Simulation summary

According to PET-MAD-S 1.6 (machine-learned potential), Ta2S5 (space group I4/mmm) has a bulk elastic modulus of 63 GPa.
According to GGA-PBE, ordered Ga0.5Al0.5P (space group P-4m2) has a bulk elastic modulus of 80 GPa.
According to GGA-PBEsol, TiWC2 (space group P4/mmm) has a bulk elastic modulus of 339 GPa.
According to MACE-MPA-0 (machine-learned potential), ordered BiIn0.5Ga0.5O3 (space group P-6m2) has a bulk elastic modulus of 134 GPa.
According to DFT-LDA, GaAl2As2P (space group P3m1) has a bulk elastic modulus of 79 GPa.
According to DFT-LDA, InGaN2 (space group P-4m2) has a bulk elastic modulus of 170 GPa.
According to DFT-LDA, RbAlO2 (space group Fd-3m) has a bulk elastic modulus of 104 GPa.
According to DFT-LDA, VN (space group Fm-3m) has a bulk elastic modulus of 368 GPa. Experiment gives VN (B1, Fm-3m) a bulk modulus of 268 GPa (film on MgO substrate, may not reflect bulk value).
At the GGA-PBEsol level, Mg4TiSiO8 (space group F-43m) shows a bulk elastic modulus of 167 GPa.
According to GGA-PBEsol, CdBe4S3Se2 (space group R3m) has a bulk elastic modulus of 79 GPa.
According to MEAM (force field), wurtzite AlN (space group P63mc) has a bulk elastic modulus of 236 GPa. Measurements on it find a bulk modulus of 208 GPa (wurtzite).
According to PET-MAD-S 1.6 (machine-learned potential), GaP (space group Pa-3) has a bulk elastic modulus of 77 GPa. As measured, GaP (F-43m) has a bulk modulus of 88.7 GPa.